Computed values

[TASK] rhombohedral In(OH)3 (indium(III) hydroxide) in R-3, at the r2SCAN geometry: calculated energy gap = 4.9 eV; vs lab value: In(OH)3 (cubic, Im-3): band gap 4.99 eV (powder, UV-vis diffuse reflectance)
[PBEsol] orthorhombic Na2Ga2GeS6 in Fdd2: calculated energy gap = 2.7 eV; vs lab value: band gap 3.1 eV (orthorhombic)
[G₀W₀@r²SCAN] forsterite (magnesium orthosilicate) in Pnma, at the r2SCAN geometry: calculated energy gap = 8.4 eV; vs lab value: band gap 8.8 eV (forsterite)
[TASK] CsCuZrS3 in Cmcm, on the r2SCAN structure: calculated energy gap = 1.2 eV; vs lab value: band gap 1.42 eV (diffuse reflectance)
[G₀W₀@r²SCAN] orthorhombic cesium silver vanadium sulfide Cs2AgVS4 in Fddd, at the r2SCAN+rVV10 geometry: calculated energy gap = 2.9 eV
[PBE0] anglesite (lead(II) sulfate) in Pnma: calculated energy gap = 6.3 eV
[PBE0] monoclinic AuTeI in P2_1/c: calculated energy gap = 2.3 eV; vs lab value: optical gap 0.9 eV (approximate value, spectral reflectance)
[HSE06 with spin-orbit coupling] orthorhombic NaGe3P3 in Pmc2_1, at the r2SCAN geometry: calculated energy gap = 1.8 eV; vs lab value: optical gap 2.06 eV (at an unstated temperature, by diffuse reflectance)